{"compound": "VO2", "space_group": "Fm-3m", "method": "r2SCAN", "V/N [Å³ per atom]": 8.8, "expt.": "VO2 (P21/c): volume 9.84 Å³/atom (diffraction)"}
{"compound": "B2 CoFe", "space_group": "Pm-3m", "method": "LDA", "near-Fermi-level density of states (DOS, window half-width ≈ 0.2 eV) [states/eV per atom]": 1.001, "⟨vF⟩ [10⁵ m/s]": 3.295, "spin polarisation in the vicinity of the Fermi level [%]": -70.93, "largest local magnetic moment (spin contribution) [μB]": 2.563, "expt.": "ordered moment 2.9 μB (for Fe)"}
{"compound": "Cd2NF", "space_group": "I4_1/amd", "method": "HSE06", "near-Fermi-level density of states (DOS, window half-width ≈ 0.2 eV) [states/eV per atom]": 0.049}
{"compound": "NiCr2S4", "space_group": "Fd-3m", "system": "on the lattice of NiRh2S4", "method": "PBEsol", "remark": "doubtful", "net magnetic moment μ [Bohr magnetons per atom]": 0.60}
{"compound": "CaBi2TiO6", "space_group": "R3", "system": "at 8 GPa", "method": "HSE06", "V/N [Å³ per atom]": 13.0}
{"compound": "Sc4Fe", "space_group": "I4/m", "system": "+1.5% uniaxial strain along [001]", "method": "PBEsol", "V/N [Å³ per atom]": 20.2}
{"compound": "C12H24N2S2", "space_group": "P-1", "method": "r2SCAN+D3(BJ)-ATM+SOC", "computed band gap [eV]": 2.12}
{"compound": "CsSbN2", "space_group": "Fd-3m", "method": "HSE06", "remark": "doubtful: two programs disagree under PBEsol", "V/N [Å³ per atom]": 21.8}
{"compound": "Cd2Hg2Se3S", "space_group": "Pm", "method": "Hartree-Fock", "strong-absorption onset (α = 10 μm⁻¹) [eV]": 7.002, "reflectance R at λ = 589 nm [%]": 10.94, "n at 589 nm": 1.988, "absorption index k at 589 nm": 0.000, "n at 193 nm": 2.402, "absorption index k at 193 nm": 0.000}
{"compound": "Mg2SnSiN4", "space_group": "I-4", "system": "-4.5% biaxial strain in the (001) plane", "method": "GW (G0W0 from r2SCAN)", "computed smallest direct gap [eV]": 4.102}
{"compound": "CoNi4Pd3", "space_group": "Cmmm", "method": "HSE06", "net magnetic moment μ [Bohr magnetons per atom]": 0.87}
{"compound": "RuCuO3", "space_group": "R-3", "method": "rVV10+U", "remark": "doubtful: a missing or small moment may come from starting with too little spin, or none", "computed band gap [eV]": 0.00}
{"compound": "Al4Pb", "space_group": "P-3m1", "method": "r2SCAN-L", "near-Fermi-level density of states (DOS, window half-width ≈ 0.2 eV) [states/eV per atom]": 0.468}
{"compound": "Sc4PtNi2Al", "space_group": "R-3m", "method": "r2SCAN", "theoretical density [g/cc]": 6.263, "average nearest-neighbor distance ⟨dNN⟩ [Å]": 2.739, "a-axis lattice constant [Å]": 4.572, "unit-cell parameter c [Å]": 22.81, "avg. NN distance at the Al site (14 neighbors) [Å]": 2.962}
{"compound": "Nb2Co2SiGe", "space_group": "P-4m2", "method": "PBEsol", "CBM effective mass [m0]": 0.23}
{"compound": "SrTa2O6", "space_group": "P4/mmm", "method": "PBEsol", "strong-absorption onset (α = 10 μm⁻¹) [eV]": 3.383, "reflectance R at λ = 589 nm [%]": 17.78, "n at 589 nm": 2.458, "absorption index k at 589 nm": 0.000, "n at 193 nm": 1.178, "absorption index k at 193 nm": 1.616}
{"compound": "SnNb2O6", "space_group": "C2/c", "system": "-2.4% uniaxial strain along [100]", "method": "r2SCAN", "remark": "doubtful", "CBM effective mass [m0]": 1.84}
{"compound": "VNi2Ge", "space_group": "P21/m", "method": "r2SCAN", "a-axis lattice constant [Å]": 5.048, "b-axis length [Å]": 3.793, "unit-cell parameter c [Å]": 5.213, "theoretical density [g/cc]": 8.318, "average nearest-neighbor distance ⟨dNN⟩ [Å]": 2.391, "conventional unit cell angle β [degrees]": 105.4}
{"compound": "BAlAs2", "space_group": "P3m1", "method": "PBEsol", "V/N [Å³ per atom]": 18.0}
{"compound": "Rh2In3", "space_group": "P-3m1", "method": "r2SCAN", "V/N [Å³ per atom]": 19.2}
{"compound": "HgBrI", "space_group": "Cmc2_1", "method": "rev-vdW-DF2", "strong-absorption onset (α = 10 μm⁻¹) [eV]": 2.455, "reflectance R at λ = 589 nm [%]": 24.08, "n at 589 nm": 2.924, "absorption index k at 589 nm": 0.089, "n at 193 nm": 1.608, "absorption index k at 193 nm": 1.751}
{"compound": "MgCd2Hg2Te5", "space_group": "I-4m2", "system": "+1% uniaxial strain along [001]", "method": "HSE06", "computed smallest direct gap [eV]": 0.985, "strain energy [meV per atom]": 0.332, "uniaxial stress (tension positive) [GPa]": 0.261}
{"compound": "LiVOsSn", "space_group": "F-43m", "method": "HSE06", "computed smallest direct gap [eV]": 1.387, "direction-averaged hole mass mh (harmonic mean) [m0]": 0.502}
{"compound": "SrCaTi4O8", "space_group": "Amm2", "method": "r2SCAN", "theoretical density [g/cc]": 4.816, "average nearest-neighbor distance ⟨dNN⟩ [Å]": 2.057, "a-axis lattice constant [Å]": 10.12, "b-axis length [Å]": 3.128, "unit-cell parameter c [Å]": 9.743, "avg. NN distance at the Sr site (6 neighbors) [Å]": 2.474}
{"compound": "HfTi5Si4", "space_group": "P4/m", "method": "r2SCAN", "formation enthalpy [eV atom⁻¹]": -0.79}
{"compound": "SrAu2Ga2", "space_group": "P4/nmm", "system": "at 2 GPa", "method": "r2SCAN", "V/N [Å³ per atom]": 20.9}
{"compound": "SbCl5", "space_group": "P63/mmc", "method": "r2SCAN+D3(BJ)", "V/N [Å³ per atom]": 30.7, "expt.": "volume 31.50 Å³/atom (diffraction)"}
{"compound": "Si3Ge4", "space_group": "C2/m", "method": "HSE06", "computed smallest direct gap [eV]": 1.571}
{"compound": "TiCo2As2", "space_group": "P-3m1", "system": "+1% uniaxial strain along [1-100]", "method": "r2SCAN", "V/N [Å³ per atom]": 14.5}
{"compound": "Ca2RuIrO6", "space_group": "C2/m", "method": "vdW-DF-cx", "near-Fermi-level density of states (DOS, window half-width ≈ 0.2 eV) [states/eV per atom]": 0.675, "spin polarisation in the vicinity of the Fermi level [%]": -1.52, "largest local magnetic moment (spin contribution) [μB]": 0.184}
{"compound": "Ba3HfMn2O9", "space_group": "P3m1", "method": "TASK", "largest local magnetic moment (spin contribution) [μB]": 3.063}
{"compound": "TiSeS4", "space_group": "P2/m", "method": "r2SCAN", "remark": "doubtful: it includes the strain energy of another functional's geometry", "formation enthalpy [eV atom⁻¹]": -0.57}